DFT results

We ran harmonic phonons (r2SCAN+U, with PBEsol+U's Born charges) on tetragonal K₂NiF₅ (P4/mmm) and found that its lowest optical phonon at Γ (negative if imaginary) by r2SCAN+U is 95 cm⁻¹, its highest phonon at Γ without the LO shift by r2SCAN+U is 596 cm⁻¹, its lowest phonon among the waves that double the cell (negative if imaginary) by r2SCAN+U is 36 cm⁻¹, its most imaginary phonon (negative, or 0 if there is none) by r2SCAN+U is 0 cm⁻¹, its top of the phonon spectrum by r2SCAN+U is 634 cm⁻¹ and its mean phonon frequency by r2SCAN+U is 250 cm⁻¹.
We ran r2SCAN+U, harmonic on cubic Ac₂CoGaO₆ (Fm3̄m) (element: Ac) and found that its lowest optical phonon at Γ (negative if imaginary) by r2SCAN+U is 12 cm⁻¹, its highest phonon at Γ without the LO shift by r2SCAN+U is 738 cm⁻¹, its lowest phonon among the waves that double the cell (negative if imaginary) by r2SCAN+U is 75 cm⁻¹, its most imaginary phonon (negative, or 0 if there is none) by r2SCAN+U is 0 cm⁻¹, its top of the phonon spectrum by r2SCAN+U is 738 cm⁻¹ and its mean phonon frequency by r2SCAN+U is 313 cm⁻¹.
When BeCrF6 (R-3) is calculated with harmonic phonons (r2SCAN+U, with PBE+U's Born charges), the lowest optical phonon at Γ (negative if imaginary) by r2SCAN+U is 147 cm⁻¹, the highest phonon at Γ without the LO shift by r2SCAN+U is 674 cm⁻¹, the lowest phonon among the waves that double the cell (negative if imaginary) by r2SCAN+U is -160 cm⁻¹, the most imaginary phonon (negative, or 0 if there is none) by r2SCAN+U is -160 cm⁻¹ and the top of the phonon spectrum by r2SCAN+U is 742 cm⁻¹.
When orthorhombic ScTiO₃ (Pnma) is calculated with r2SCAN+U, harmonic, the lowest optical phonon at Γ (negative if imaginary) by r2SCAN+U is 19 cm⁻¹, the highest phonon at Γ without the LO shift by r2SCAN+U is 665 cm⁻¹, the lowest phonon among the waves that double the cell (negative if imaginary) by r2SCAN+U is 25 cm⁻¹, the most imaginary phonon (negative, or 0 if there is none) by r2SCAN+U is 0 cm⁻¹, the top of the phonon spectrum by r2SCAN+U is 721 cm⁻¹ and the mean phonon frequency by r2SCAN+U is 359 cm⁻¹.
When tetragonal LiNi₂FeO₄ (I4/mmm) is calculated with harmonic phonons (r2SCAN+U, with PBEsol+U's Born charges), the lowest optical phonon at Γ (negative if imaginary) by r2SCAN+U is 167 cm⁻¹, the highest phonon at Γ without the LO shift by r2SCAN+U is 512 cm⁻¹, the lowest phonon among the waves that double the cell (negative if imaginary) by r2SCAN+U is 130 cm⁻¹, the most imaginary phonon (negative, or 0 if there is none) by r2SCAN+U is 0 cm⁻¹, the top of the phonon spectrum by r2SCAN+U is 605 cm⁻¹ and the mean phonon frequency by r2SCAN+U is 344 cm⁻¹.
We ran harmonic phonons (r2SCAN+U, with PBEsol+U's Born charges) on monoclinic Li₂CoO₃ (C2/m) and found that its lowest optical phonon at Γ (negative if imaginary) by r2SCAN+U is 214 cm⁻¹, its highest phonon at Γ without the LO shift by r2SCAN+U is 646 cm⁻¹, its lowest phonon among the waves that double the cell (negative if imaginary) by r2SCAN+U is 99 cm⁻¹, its most imaginary phonon (negative, or 0 if there is none) by r2SCAN+U is 0 cm⁻¹, its top of the phonon spectrum by r2SCAN+U is 705 cm⁻¹ and its mean phonon frequency by r2SCAN+U is 421 cm⁻¹.
When Li2Ni3O5 (C2/m) is calculated with r2SCAN+U, harmonic, the lowest optical phonon at Γ (negative if imaginary) by r2SCAN+U is 228 cm⁻¹, the highest phonon at Γ without the LO shift by r2SCAN+U is 544 cm⁻¹, the lowest phonon among the waves that double the cell (negative if imaginary) by r2SCAN+U is -213 cm⁻¹, the most imaginary phonon (negative, or 0 if there is none) by r2SCAN+U is -213 cm⁻¹ and the top of the phonon spectrum by r2SCAN+U is 571 cm⁻¹.
When monoclinic Li₂MnO₂F (C2/m) is calculated with harmonic phonons (r2SCAN+U, with PBEsol+U's Born charges), the lowest optical phonon at Γ (negative if imaginary) by r2SCAN+U is 122 cm⁻¹, the highest phonon at Γ without the LO shift by r2SCAN+U is 656 cm⁻¹, the lowest phonon among the waves that double the cell (negative if imaginary) by r2SCAN+U is 62 cm⁻¹, the most imaginary phonon (negative, or 0 if there is none) by r2SCAN+U is 0 cm⁻¹, the top of the phonon spectrum by r2SCAN+U is 715 cm⁻¹ and the mean phonon frequency by r2SCAN+U is 346 cm⁻¹.
We ran r2SCAN+U, harmonic on rhombohedral Ca₂NiFeO₆ (R3̄) and found that its lowest optical phonon at Γ (negative if imaginary) by r2SCAN+U is 63 cm⁻¹, its highest phonon at Γ without the LO shift by r2SCAN+U is 587 cm⁻¹, its lowest phonon among the waves that double the cell (negative if imaginary) by r2SCAN+U is 77 cm⁻¹, its most imaginary phonon (negative, or 0 if there is none) by r2SCAN+U is 0 cm⁻¹, its top of the phonon spectrum by r2SCAN+U is 587 cm⁻¹ and its mean phonon frequency by r2SCAN+U is 309 cm⁻¹.
We ran harmonic phonons (r2SCAN+U, with PBEsol+U's Born charges) on ZnFe7O8 (P-1) and found that its lowest optical phonon at Γ (negative if imaginary) by r2SCAN+U is 133 cm⁻¹, its highest phonon at Γ without the LO shift by r2SCAN+U is 520 cm⁻¹, its lowest phonon among the waves that double the cell (negative if imaginary) by r2SCAN+U is 88 cm⁻¹, its most imaginary phonon (negative, or 0 if there is none) by r2SCAN+U is 0 cm⁻¹, its top of the phonon spectrum by r2SCAN+U is 562 cm⁻¹ and its mean phonon frequency by r2SCAN+U is 284 cm⁻¹.
When rock-salt MnO (Fm3̄m) is calculated with harmonic phonons (r2SCAN+U, with PBEsol+U's Born charges), the lowest optical phonon at Γ (negative if imaginary) by r2SCAN+U is 240 cm⁻¹, the highest phonon at Γ without the LO shift by r2SCAN+U is 286 cm⁻¹, the lowest phonon among the waves that double the cell (negative if imaginary) by r2SCAN+U is 135 cm⁻¹, the most imaginary phonon (negative, or 0 if there is none) by r2SCAN+U is 0 cm⁻¹, the top of the phonon spectrum by r2SCAN+U is 532 cm⁻¹ and the mean phonon frequency by r2SCAN+U is 267 cm⁻¹. Measurements on it find a highest zone-centre phonon of 267 cm⁻¹ (295 K, infrared reflectivity).
We ran harmonic phonons (r2SCAN+U, with PBEsol+U's Born charges) on alpha-NaFeO₂ and found that its lowest optical phonon at Γ (negative if imaginary) by r2SCAN+U is 176 cm⁻¹, its highest phonon at Γ without the LO shift by r2SCAN+U is 550 cm⁻¹, its lowest phonon among the waves that double the cell (negative if imaginary) by r2SCAN+U is 86 cm⁻¹, its most imaginary phonon (negative, or 0 if there is none) by r2SCAN+U is 0 cm⁻¹, its top of the phonon spectrum by r2SCAN+U is 586 cm⁻¹ and its mean phonon frequency by r2SCAN+U is 326 cm⁻¹.